Calculated properties

## Br6 Ca1 Sn2 in R3̄m
r²SCAN results
remark: doubtful: it includes the strain energy of another functional's geometry
formation energy: -1.42 eV per atom

## F2 O1 Se1 in P1, 3 GPa
HSE06+D3(BJ) results
theoretical band gap: 5.65 eV

## Bi1 Lu1 O6 Ra2 in Fm3̄m
r²SCAN results
lowest optical phonon at the zone centre (negative if imaginary): 83.35 cm⁻¹
mean electronic relative permittivity: 4.698
long-wavelength refractive index (mean over directions): 2.167
birefringence (extraordinary less ordinary index): 0.000

## I4 Li1 Sc1 in P2/m
PET-OMAD-S+D3(BJ) (machine-learned potential) results
bulk modulus: 21 GPa

## HfAg5 in P4/mmm, +1% biaxial strain in the (001) plane
r²SCAN results
volume: 18.1 Å³ per atom

## ilmenite-type MnNiO₃
MS1 results
volume: 9.4 Å³ per atom

## Cd1 Ge1 Rb2 Se4 in I4̄2m
HSE06+BSE results
binding energy of the lowest direct exciton: 0.506 eV

## NiAs-type PdTe
rMS-RPBEl results
volume: 21.3 Å³ per atom
observed: volume 21.17 Å³/atom (diffraction)